| formula | space group | system | measured | theory | calculated minimum direct energy gap [eV] |
|---|---|---|---|---|---|
| PbMg2SeTe2 | Cm | - | - | GLLB-SC | 3.143 |
| M-yttrium orthoniobate | - | +3.38% shear deformation between [100] and [010] | unstrained YNbO4 (monoclinic fergusonite, C2/c): band gap 4.55 eV (powder, UV-vis diffuse reflectance) | r2SCANh | 5.235 |
| PbSnSr$_{8}$O$_{12}$ | No. 148 | - | - | SCAN+rVV10 | 2.788 |
| boron antimonide | No. 136 | - | - | HSE06 | 1.338 |
| 2H-TaLiS$_{2}$ | - | -1.5% uniaxial strain parallel to [1-100] | - | HSE06@PBE | 2.066 |
| Al4BPAs4 | Imm2 | - | - | TASK | 1.250 |
| Ga2TeSe | P-3m1 | at 4 GPa | GaTe0.5Se0.5 (alloy, monoclinic, C2/m): band gap 1.8 eV (nanostructure, photoluminescence) | GW (G0W0@r2SCAN) | 1.320 |
| C$_{5}$H$_{6}$N$_{2}$O$_{5}$ | No. 2 | P = 6 GPa | - | GW (G0W0@r2SCAN) | 4.732 |